Calculated properties

Within PBEsol, Co$_2$Ni$_3$Si$_{10}$ in I4/mmm (P = 6 GPa) is found to have an atomic volume of 12 Å³ per atom.

Within PBEsol, In$_3$GaTe$_2$Se$_2$ in C2 is found to have an atomic volume of 28 Å³ per atom.

Ta2RuN3 in P-62m was studied in MACE-MPA-0 (machine-learned potential), where its atomic volume equals 11 Å³ per atom.

PtPd2NiGe4 in Pm (-4.5% biaxial strain in the (001) plane) was studied in r2SCAN, where its atomic volume equals 15 Å³ per atom.

Within PBE, Pr2Co15Ga2 in R-3m is found to have an atomic volume of 13 Å³ per atom.

Sr$_4$V$_3$O$_{10}$ in I4/mmm (+0.5% equibiaxial strain in (001)) was studied in PBE, where its atomic volume equals 12 Å³ per atom.

Within PBE, Pb$_3$Zr$_2$TiO$_9$ in Pm is found to have an atomic volume of 15 Å³ per atom.

Within PBEsol, cubic strontium hafnium oxide in Pm$\bar{3}$m is found to have an atomic volume of 14 Å³ per atom.

Within SevenNet-0 (machine-learned potential), MnFe$_3$ in Cmmm is found to have an atomic volume of 11 Å³ per atom.

Ba$_2$TiSnO$_6$ in Pmm2 was studied in r2SCAN, where its atomic volume equals 14 Å³ per atom.

Experiment gives FeSb2S4 (Pnma) at ambient pressure a volume of 21.65 Å³/atom (diffraction). FeSb2S4 in Pnma (at 3 GPa) was studied in PBEsol (remark: doubtful), where its atomic volume equals 18 Å³ per atom.

Within LDA, MgCuSSe in P3m1 is found to have an atomic volume of 21 Å³ per atom.

When Ag3BO3 (R-3c) is measured, the volume is 13.59 Å³/atom (diffraction). silver(I) orthoborate in R$\bar{3}$c was studied in PBE, where its atomic volume equals 14 Å³ per atom.

Within r2SCAN, InGaSTe in Fmmm (P = 4 GPa) (remark: doubtful: the k-mesh, or the interpolation on it, may be too coarse) is found to have an atomic volume of 24 Å³ per atom.

MnFePtNi9 in P3m1 was studied in PBEsol, where its atomic volume equals 11 Å³ per atom.

ordered Ga$_{1.5}$Al$_{0.5}$O$_3$ in Cm (-0.8% equibiaxial strain in (001)) was studied in GFN1-xTB (tight binding), where its atomic volume equals 11 Å³ per atom.

TiVN2 in Pmm2 (+1% biaxial strain in the (010) plane) was studied in LDA, where its atomic volume equals 9 Å³ per atom.

Within PBEsol, ordered Zr$_{0.75}$Ti$_{0.25}$Zn$_2$ in R3m (under uniaxial strain of +0.75% in the [0001] direction) is found to have an atomic volume of 16 Å³ per atom.

Within r2SCAN+D3(BJ), Al2PAs in R3m is found to have an atomic volume of 21 Å³ per atom.

CdSnSeTe in P3m1 was studied in PET-OMAD-S (machine-learned potential), where its atomic volume equals 33 Å³ per atom.

Within MS2, In3P2As in P3m1 is found to have an atomic volume of 26 Å³ per atom.

In experiments on unstrained TaGe2 (P6222), the volume is 15.79 Å³/atom (diffraction). Within r2SCAN, CrSi2-type tantalum digermanide (under uniaxial strain of +0.5% in the [0001] direction) is found to have an atomic volume of 16 Å³ per atom.

Mg$_2$CdPAs in P3m1 (+1.2% equibiaxial strain in (0001)) was studied in SevenNet-l3i5 (machine-learned potential), where its atomic volume equals 22 Å³ per atom.

Within PBE+D3, HgZn$_2$S$_3$ in P6$_3$mc is found to have an atomic volume of 21 Å³ per atom.

Experimentally, Al2O3 (R-3c) has a volume of 8.47 Å³/atom (diffraction). Rh2O3(II)-type aluminium oxide was studied in PBE, where its atomic volume equals 9 Å³ per atom.

Within MACE-MPA-0 (machine-learned potential), WMoCuAl$_5$ in P4/mmm is found to have an atomic volume of 14 Å³ per atom.

Within PET-OMAD-S (machine-learned potential), IrCuAl$_4$ in P4/mmm is found to have an atomic volume of 16 Å³ per atom.

Within PET-OMAD-S (machine-learned potential), Na2Au2PbGe in Cm (+3% biaxial strain in the (001) plane) is found to have an atomic volume of 23 Å³ per atom.

As measured, ScAlO3 (Pnma) has a volume of 9.30 Å³/atom (293 K, diffraction). Within r2SCAN, scandium orthoaluminate in R32 is found to have an atomic volume of 10 Å³ per atom.

Within r2SCAN, W3Re in Immm (+1.5% uniaxial strain along [001]) is found to have an atomic volume of 16 Å³ per atom.

Within GFN1-xTB (tight binding), Nb$_2$W$_2$S$_5$TeSe$_2$ in Pm (remark: doubtful: it relaxed to a cell whose proportions differ from the given one's by over 8%) is found to have an atomic volume of 17 Å³ per atom.

Within PET-OMat-S (machine-learned potential), VNbCSi in R3m (-1.5% equibiaxial strain in (0001)) is found to have an atomic volume of 13 Å³ per atom.